PrZn2 (Imma) was studied in PBEsol, at 300 K with vibrations, where its V(300 K) from PBEsol including phonons equals 20.99 A^3/atom.
RbCrSe (P4/nmm, No. 129) was studied in r2SCAN+rVV10, where its maximum on-site magnetic moment equals 3.84 Bohr magnetons, its saturation magnetic polarisation Js equals 0.00 T and its E(lowest non-FM order) − E(FM) equals -374 meV per magnetic atom.
LaPtAl4Ge2 (R-3m, No. 166) was studied in r2SCAN+rVV10, where its ωp (maximum over directions) equals 3.88 eV and its plasma frequency spread Δωp (max − min) equals 1.51 eV.
Within PBEsol, Nd3TaO7 (C2221, No. 20) is found to have a V/N of 14.5 A^3/atom. When it is measured, the volume is 14.38 Å³/atom (298 K, diffraction).
Within r2SCAN, YPdAl (Pnma) is found to have a square root of the Fermi-surface average of v_F² of 4.53 10⁵ m/s.
Within r2SCAN+rVV10, CsKSn2F6 (R3, No. 146) is found to have an enthalpy of formation of -2.69 eV atom⁻¹.
Within HSE06, zinc-blende beryllium telluride is found to have a theoretical min. direct gap of 4.47 eV and a theoretical SOC-corrected band gap of 2.35 eV. Experimentally, it has a smallest direct gap of 4.1 eV (298 K) and a band gap of 2.8 eV.
Within PBEsol, Ru2ZrGa (Fm-3m, No. 225) is found to have a density of 10.01 g/cm^3 and a total DOS at the Fermi energy of 0.93 per eV per atom.
Within r2SCAN, Li2AgPb (F-43m, No. 216) is found to have a density of 7.26 g/cm^3, a decomposition energy (negative if stable) of -17 meV per atom and a total DOS at the Fermi energy of 0.27 per eV per atom.
LiLuHg2 (Fm-3m, No. 225) was studied in PBEsol with the coupling to phonons, where its Sommerfeld coefficient equals 10.16 mJ/(mol K²).
Within r2SCAN, Ca2PdGe3 (P6/mmm, No. 191) is found to have a spectral width of the transparent region above the lowest plasmon frequency of 0.01 eV, a width of the photon-energy range with indefinite permittivity of 0.00 eV, a CIELAB chroma C*ab of 7, a lightness in CIE L*a*b* colour space of 72, an a* of -5 and a colour coordinate b* of -4.
Within r2SCAN+rVV10, KWO2N (Pmc21, No. 26) is found to have a V/N of 12.9 A^3/atom.
Na2Tl (P-3m1, No. 164) was studied in r2SCAN, where its V/N equals 28.1 A^3/atom. As measured, Na2Tl (C2221) has a volume of 30.14 Å³/atom (diffraction).
Within isotropic Eliashberg theory in PBEsol, Zr2CO (R-3m, No. 166) is found to have a superconducting Tc within the isotropic approximation to Eliashberg theory of 1.4 K.
MnHfN2 (I41/amd, No. 141) was studied in r2SCAN, where its magnetization M equals 1.12 μB/atom.
CaMg2N2 (P-3m1) (temperature: 300, carriers: holes, doping: 19) was studied in AMSET in r2SCAN with spin-orbit coupling, where its μh (AMSET, 300 K) equals 19 cm²/Vs, its Seebeck coefficient calculated with AMSET at room temperature and a hole concentration of 10¹⁹ cm⁻³ equals 356 μV/K and its maximum p-type power factor at room temperature from AMSET equals 27.0 μW/(cm K²).